[GGA-PBEsol] ordered Hf0.25Zr0.75S2 (Pm, no. 6): calculated band gap = 0.90 eV
[LDA] Na2GeO3 (Cmc2_1, no. 36): CBM effective mass = 0.41 m_0
[PBE+D3] GaIn2P2As (Imm2, no. 44), +0.75% biaxial strain in the (001) plane: E_strain = 0.835 meV atom⁻¹, mean in-plane stress (negative in compression) = 0.662 GPa
[WC] Pt3ZrSi4 (Pm, no. 6), +3% biaxial strain in the (001) plane, other dimensions held: calculated band gap = 0.00 eV
[GGA-PBE] SnTiPb2O6 (Amm2, no. 38), +4.5% shear strain between [001] and [010]: average nearest-neighbor distance ⟨dNN⟩ = 2.048 Å, minimum first-shell coordination distance d_min of Ti = 1.776 Å, first-shell Ti bond distance (max.) = 2.036 Å
[optB88-vdW] InPO3 (R3m, no. 160): V/N = 12.2 Å^3/atom
[MACE-MPA-0 (machine-learned potential)] Eu3CdO4 (Pm-3m) (remark: without LO-TO splitting): highest Γ-point phonon frequency = 270 1/cm
[SevenNet-l3i5 (machine-learned potential)] Ag2CdGe (Fm-3m, no. 225): minimum optical phonon frequency ω_min at the Γ point (imaginary modes negative) = 74.90 1/cm
[GGA-PBEsol] MgZnO2 (R3m): lattice constant a = 3.234 Å, cell parameter along the c axis = 15.71 Å, theoretical density = 4.260 g/cm3, average nearest-neighbor distance ⟨dNN⟩ = 1.969 Å
[PET-OMat-S (machine-learned potential)] GaS, 2D form (remark: without LO-TO splitting): highest Γ-point phonon frequency = 345 1/cm
[r²SCAN] Nb2Se5 (I4/mmm): theoretical density = 3.471 g/cm3, average nearest-neighbor distance ⟨dNN⟩ = 2.445 Å, lattice constant a = 6.812 Å, cell parameter along the c axis = 11.97 Å, mean distance d_avg of the 2 nearest atoms from the Se site = 2.464 Å
[PBE+D3(BJ)] SnCdO2 (P4mm, no. 99): V/N = 17.0 Å^3/atom
[revPBE] WC-type HfN (remark: doubtful: it includes the strain energy of another functional's geometry): E − E_rocksalt = 376.3 meV atom⁻¹
[GGA-PBE] CuS2 (Pnnm, no. 58), +1% uniaxial strain along [100]: lattice constant a = 4.767 Å, b lattice parameter = 5.831 Å, cell parameter along the c axis = 3.621 Å, theoretical density = 4.213 g/cm3, average nearest-neighbor distance ⟨dNN⟩ = 2.173 Å, minimum first-shell coordination distance d_min of S = 2.036 Å; vs experiment: unstrained CuS2 (pyrite type, Pa-3): density 4.24 g/cm³
[GGA-PBE] Sn2VS3Se3 (P3m1, no. 156): DOS within ~0.2 eV of EF = 0.259 states/eV per atom, spin polarization near EF = 72.70 %, max. atomic spin moment ms = 1.592 μ_B
[GGA-PBEsol] Zn3Hf4 (P6/mmm, no. 191), on the lattice of Hf4Al3: DOS within ~0.2 eV of EF = 1.024 states/eV per atom
[PET-OMat-S (machine-learned potential)] CaCu5-type Ni5La, +1.6% biaxial strain in the (0001) plane, other dimensions held: E_strain = 6.456 meV atom⁻¹, mean in-plane stress (negative in compression) = 4.408 GPa
[PET-OMat-S (machine-learned potential)] ordered InP0.5As0.5 (P-4m2, no. 115), +1.5% biaxial strain in the (001) plane: E_strain = 2.896 meV atom⁻¹, mean in-plane stress (negative in compression) = 1.086 GPa
[HSE06@PBE] AuInS3 (Cc, no. 9), +0.75% biaxial strain in the (001) plane: calculated band gap = 2.01 eV
[GGA-PBEsol] SnHgPb3S5 (I4mm, no. 107), at 2 GPa: V/N = 23.6 Å^3/atom
[GGA-PBE] TiOCl2 (P4/mmm, no. 123): V/N = 22.0 Å^3/atom
[GGA-PBE] ordered SnSe0.5Te0.5 (R-3m, no. 166): lattice constant a = 4.409 Å, cell parameter along the c axis = 43.08 Å, theoretical density = 6.098 g/cm3, average nearest-neighbor distance ⟨dNN⟩ = 3.098 Å, minimum first-shell coordination distance d_min of Sn = 3.047 Å, first-shell Sn bond distance (max.) = 3.183 Å
[vdW-DF2] gamma-InSe (R3m): calculated minimum vertical band gap = 0.387 eV; vs experiment: smallest direct gap 1.35 eV (rhombohedral)
[GGA-PBEsol] orthorhombic ZnSiN2 (Pna21): lattice constant a = 5.246 Å, b lattice parameter = 6.243 Å, cell parameter along the c axis = 5.033 Å, theoretical density = 4.895 g/cm3, average nearest-neighbor distance ⟨dNN⟩ = 1.818 Å, minimum first-shell coordination distance d_min of Zn = 2.019 Å; vs experiment: a = 5.246, b = 6.28, c = 5.022 Å (powder XRD, on the paper's own axes)